Calculations on lanthanum nickel phosphide (LaNi2P2) (I4/mmm) (at p = 5 GPa) with PBEsol yield a density of states within about 0.2 eV of the Fermi energy of 0.358 states/eV per atom, an intraband plasma frequency ωp (isotropic average) of 4.107 eV, a free-carrier plasma energy in the ab plane of 3.900 eV, a c-axis unscreened plasma energy of 4.493 eV, a direction-averaged ρλ of 14.74 10⁻¹⁶ Ω m² and a ρλ perpendicular to the c-axis of 16.36 10⁻¹⁶ Ω m².
Calculations on zirconium niobium arsenide (ZrNbAs) (I4/mmm) (at the lattice parameters of ZrNbSb) with HSE06 (remark: doubtful: the k-mesh, or the interpolation on it, may be too coarse) yield a density of states within about 0.2 eV of the Fermi energy of 0.464 states/eV per atom.
Calculations on ScOBr (C2/m) with r2SCAN+D3(BJ) yield a maximum phonon frequency at Γ (simulation cell) of 614.9 1/cm.
Calculations on chalcopyrite AgAlSe2 (I-42d) with PBEsol (remark: doubtful) yield a static dielectric constant of 9.6.
With PBEsol, we obtain for MgAg2SiSe4 (I-42m) a maximum phonon frequency at Γ (simulation cell) of 403.1 1/cm, a VRH shear modulus G of 14.74 GPa, a VRH-averaged elastic modulus E of 40.70 GPa, an elastic stiffness coefficient c11 of 69.16 GPa, an elastic stiffness coefficient c12 of 51.24 GPa and an elastic stiffness coefficient c13 of 49.72 GPa.
With HSE06, we obtain for yttrium hafnium nitride (YHf2N3) (P-3m1) (uniaxially strained by +2% along [0001]) (remark: without LO-TO splitting) a highest-frequency Γ mode without LO–TO splitting of 516 1/cm.
Calculations on the Cu-Sn compound Cu3Sn (Pm-3m) with SevenNet-0 (machine-learned potential) yield a V/N of 14.5 Å3/atom. Experiment gives Cu3Sn (Cmcm) a volume of 14.29 Å³/atom (293 K, diffraction).
With vdW-DF3-opt1, we obtain for diindium selenide (P-3m1) a V/N of 27.0 Å3/atom.
With HSE06+D3(BJ), we obtain for I8Br3Cl (P1) a V/N of 37.8 Å3/atom.
With PET-MAD-S 1.6 (machine-learned potential), we obtain for Cu2CdGeTeSSe2 (Cm) an incompressibility of 59 GPa.
Calculations on the Ru-Rh-Al compound Ru2RhAl3 (Cmmm) with WC (remark: doubtful: it includes the strain energy of another functional's geometry) yield a formation energy per atom of -0.81 eV atom⁻¹.
With r²SCAN, we obtain for Co3CuAl2 (P4mm) (+3% biaxial strain in the (001) plane) a density of states within about 0.2 eV of the Fermi energy of 0.708 states/eV per atom, a spin polarization ratio near the Fermi energy of -52.96 %, a maximum site-projected spin moment of 1.775 μB, an energy difference ΔE with respect to the unstrained lattice of 5.468 meV/atom and an average in-plane stress (tensile positive) of 3.151 GPa.
Calculations on Rb2Au2SeS (Amm2) with LDA (remark: doubtful: it includes the strain energy of another functional's geometry) yield a mixing energy relative to RbAuS and RbAuSe in the Cmcm structure of 2.025 meV/atom.
Calculations on the Mo-Pt compound Mo4Pt (R-3m) with r2SCAN+SOC yield a density of states within about 0.2 eV of the Fermi energy of 0.765 states/eV per atom.
Calculations on cesium rubidium sulfide (CsRbS) (R-3m) with r²SCAN (remark: doubtful) yield an orientationally averaged effective hole mass (harmonic average) of 2.778 m0.
With PBEsol, we obtain for lead niobium oxide (Pb2Nb2O7) (Cmc21) a lowest zone-center optical phonon frequency (negative if imaginary) of 29.29 1/cm, an average high-frequency dielectric constant of 6.270 and a direction-averaged n(0) of 2.504.
Calculations on cesium hexachlorozirconate (P-3m1) (uniaxially strained by +1% along [1-100]) with PBEsol (remark: without LO-TO splitting) yield a highest-frequency Γ mode without LO–TO splitting of 317 1/cm.
With HSE03, we obtain for manganese iridium germanide (Mn2IrGe) (P4/mmm) a density of states within about 0.2 eV of the Fermi energy of 0.414 states/eV per atom, a spin polarization ratio near the Fermi energy of -11.49 % and a maximum site-projected spin moment of 4.089 μB.
With r²SCAN, we obtain for titanium indium oxide (Ti3InO) (Cmmm) a crystal density of 5.998 g/cm3, a mean nearest-neighbour distance of 2.233 Å, a length of lattice vector a of 8.516 Å, a b-axis length of 11.40 Å, a cell length c of 3.129 Å and a mean distance between the oxygen site and the 6 closest atoms of 2.081 Å.
With LAK, we obtain for ordered Mg0.5Hg0.5O (R-3m) (at p = 16 GPa) a calculated energy band gap of 2.29 eV.
With WC, we obtain for the Ta-Mn-Rh compound TaMn4Rh (F-43m) a formation energy per atom of -0.19 eV atom⁻¹.
Calculations on the Sr-Al-Pt-Pb compound SrAl2PtPb (Fmm2) with PBEsol yield a V/N of 22.5 Å3/atom.
With SCAN, we obtain for the Rh-Sn compound RhSn2 (Fm-3m) a density of states within about 0.2 eV of the Fermi energy of 0.363 states/eV per atom and an average vF of 8.860 10⁵ m/s.
With EAM (force field), we obtain for the Ti-Ta-Al compound TiTaAl6 (P4/mmm) a V/N of 16.8 Å3/atom.
Calculations on vanadium tungsten silicide (V2WSi6) (C222) with optB88-vdW yield a formation energy per atom of -0.21 eV atom⁻¹.
With PBEsol, we obtain for ZrGe2 (Cmcm) a lowest zone-center optical phonon frequency (negative if imaginary) of 103.1 1/cm.
Calculations on potassium bismuth telluride (KBiTe2) (R3m) (at p = 3 GPa) with r²SCAN yield a calculated energy band gap of 1.44 eV.
Calculations on BaMg4Ge2Si (P4/mmm) with LDA yield a formation energy per atom of -0.42 eV atom⁻¹.
Calculations on MgAg2SiS4 (P-42m) with HSE06 yield a calculated lowest direct bandgap of 2.745 eV.
With PET-OMAD-S (machine-learned potential), we obtain for rubidium lithium zirconium telluride (Rb2Li2ZrTe4) (C222) a formation energy per atom of -0.99 eV atom⁻¹.
With PBEsol, we obtain for ordered Mg0.5Zn0.5Pd (Cmmm) a Voigt-Reuss-Hill Poisson ratio ν_VRH of 0.356, a longitudinal sound speed in the polycrystalline material of 4.690 km s⁻¹, a polycrystalline shear wave velocity of 2.218 km s⁻¹ and a θD^el of 305.1 K.
With PET-MAD-S 1.6 (machine-learned potential), we obtain for zircon-type ScVO4 (I41/amd) a V/N of 11.8 Å3/atom. In the lab, it shows a volume of 11.72 Å³/atom (diffraction).